Simulation summary

- Ta6W5Ru (Immm): HSE06 mean density of states in a window of roughly ±0.4 eV centred on EF 0.486 states/eV per atom
- CaPdAuAl2 (Fmm2): r²SCAN bulk modulus B 87 GPa
- Y2TaNbN4O2 (C2): LDA V/N 12.0 Å3/atom
- Ca2CdAsSb(100) (Cmc21), 8.8 Å thick film: r²SCAN surface energy σ 0.83 J m⁻²
- HfV8Mo2W (P3m1): PBEsol V/N 14.3 Å3/atom
- Ga5P2AsSb2 (Imm2), (010) surface, 8.1 Å film: r²SCAN surface energy σ 0.64 J m⁻²
- Bi3SbS2Te4 (P1), neutral vacant tellurium site (Vac_Te) (next to 1 Bi and 2 Sb), cell size N_atoms = 30: HSE06+D3(BJ) calculated widest gap in the density of states around EF 0.867 eV, calculated HOMO-LUMO energy gap ΔEHL 0.867 eV
- Sc3Si (Pnma), (010) surface, 12.6 Å film: PBEsol surface energy σ 1.51 J m⁻²
- In2GaSe3 (C2/m), neutral In vacancy (next to 1 In and 3 Se), 36-atom cell, from the pure elements: r²SCAN+D3(BJ)-ATM (remark: doubtful: it includes the strain energy of another functional's geometry) formation energy E_f 3.31 eV
- Ta5Pd (Cmmm): BEEF-vdW mean density of states in a window of roughly ±0.2 eV centred on EF 0.887 states/eV per atom
- Sr4TaTi3O12 (Im-3m), neutral titanium antisite on the strontium site (Ti_Sr), cell size N_atoms = 40: PBEsol mean density of states in a window of roughly ±0.4 eV centred on EF 0.396 states/eV per atom
- PdNiCu (I4mm), neutral copper antisite on the nickel site (Cu_Ni), cell size N_atoms = 27: r²SCAN (remark: doubtful) total spin magnetic moment of the cell 6.939 μ_B
- Cd3ZnSn2O8 (Pm): r²SCAN cell length a 5.454 Å, b-axis length 3.163 Å, cell parameter along the c axis 9.952 Å
- MnIr2Ni6 (P-1): PBEsol (remark: not the ground state) net magnetic moment μ 0.35 μ_B/atom
- MgRhZn (Pm): PBEsol V/N 14.4 Å3/atom
- SiO2 (Ibam): PBEsol V/N 13.4 Å3/atom [observed: SiO2 (P3121): volume 12.56 Å³/atom (diffraction)]
- Zr2Si (I4/mcm), Ir substituting for Zr, 1 in 16: r²SCAN cell length a 6.530 Å, cell parameter along the c axis 5.311 Å, average distance from the impurity site to the 15 nearest atoms 3.153 Å, per-atom volume change ΔV/V0 -2.680 %
- Ti3IrRhIn3 (P3), Ru substituting for Rh, 1 in 6: r²SCAN mean density of states in a window of roughly ±0.4 eV centred on EF 0.485 states/eV per atom
- Y8SiSe3S4 (R-3m): r²SCAN cell length a 8.013 Å, cell parameter along the c axis 19.60 Å
- LaAgSeTe (R-3m), (11-20) surface, 9.5 Å film: HISS (remark: doubtful: it includes the strain energy of another functional's geometry) surface energy σ 0.44 J m⁻²
- ordered In0.5Al0.5Se(010) (P-1), 5.0 Å thick film: TM (remark: doubtful: it includes the strain energy of another functional's geometry) surface energy σ 0.22 J m⁻²
- Hf2Nb2CN3 (P4/mmm): HSE06 mean density of states in a window of roughly ±0.4 eV centred on EF 0.353 states/eV per atom
- HfTaFe4 (F-43m), aluminum-for-iron substitution (Al_Fe), 1/16 substitution: PBEsol+DMFT maximum long-time d-shell magnetic moment in the paramagnetic phase 0.907 μ_B, maximum instantaneous local moment of a d shell 2.009 μ_B
- LiMgBN2 (I-4m2), (100) surface, 7.6 Å film: SevenNet-0 (machine-learned potential) surface energy σ 0.61 J m⁻²
- SbVO4 (I41/a): PET-MAD-S 1.6 (machine-learned potential) V/N 11.9 Å3/atom
- SrAu3Ag2 (P6/mmm), lithium-for-gold substitution (Li_Au), 1/18 substitution: r²SCAN+D4+SOC (remark: doubtful: it includes the strain energy of another functional's geometry) energy of substitution -0.22 eV
- Al8PAs5Sb2 (Pm), neutral Al interstitial, 48-atom cell: r²SCAN (remark: doubtful) total spin magnetic moment of the cell 0.225 μ_B, max. atomic spin moment ms 0.018 μ_B
- La2Ag2Al3 (C2/m), silicon-for-aluminum substitution (Si_Al) (5-fold site), 1/12 substitution: r²SCAN mean density of states in a window of roughly ±0.4 eV centred on EF 0.563 states/eV per atom
- CuCoS2(11-20) (R-3m), 5.0 Å thick film: r²SCAN nearest-neighbor distance averaged over all atoms 2.142 Å, film thickness measured between the outermost atomic centers 3.313 Å, shortest interatomic distance 2.114 Å
- Ti2TaMn3(110) (P4/mmm), 8.4 Å thick film: WC (remark: doubtful: it includes the strain energy of another functional's geometry) surface energy σ 3.14 J m⁻²
- Fe6CoNi (R-3m), neutral cobalt antisite on the iron site (Co_Fe) (next to 8 Fe), cell size N_atoms = 32: r²SCAN mean density of states in a window of roughly ±0.4 eV centred on EF 0.493 states/eV per atom, spin polarisation in the vicinity of the Fermi level -41.97 %, total spin magnetic moment of the cell 76.36 μ_B, max. atomic spin moment ms 3.035 μ_B
- MnFeNiGa(110) (F-43m), 6.0 Å thick film: r²SCAN (remark: doubtful: it includes the strain energy of another functional's geometry) surface energy σ 1.89 J m⁻²